Simulation summary

| compound | space group | lab value | method | volume [Å³ per atom] |
|---|---|---|---|---|
| La2Bi2Ti3O12 | I4/mmm | - | DFT-HSE06 | 12.6 |
| PbVO3 | P4mm, tetragonal | volume 13.49 Å³/atom (293 K, diffraction) | r2SCANh | 13.6 |
| ZnTi3O7 | Cc | - | HSEsol | 9.9 |
| MgS2 | Pa-3 | - | DFT-HSE06 | 18.9 |
| TlCu2SbS4 | C222, orthorhombic | - | DFT-HSE06 | 22.1 |
| ZnSi2B12 | Pnma, orthorhombic | - | DFT-r2SCAN | 9.3 |
| ordered Pb2Hf0.5Ti0.5O4 | P-4b2, tetragonal | - | DFT-HSE06 | 17.2 |
| Sn5SiO3 | P21, monoclinic | - | DFT-r2SCAN | 25.0 |
| KSrBiTeO6 | P-1 | - | DFT-r2SCAN | 14.7 |
| BeTe | P42/mnm | - | r2SCAN+rVV10 | 23.5 |
| Nd4SbTe3 | Pm-3m | - | r2SCAN+rVV10 | 31.9 |
| Au2Zn3 | P-3m1, trigonal | - | r2SCAN+rVV10 | 16.9 |
| TlPbF3 | Pnma | - | r2SCAN+rVV10 | 19.9 |
| Y2Bi2Te3 | R-3m, rhombohedral | - | r2SCAN+D4 | 35.5 |
| LiCu | P-6m2, hexagonal | - | DFT-r2SCAN | 12.4 |
| BiZn4Sb7O16 | P1, triclinic | - | r2SCAN+rVV10 | 16.0 |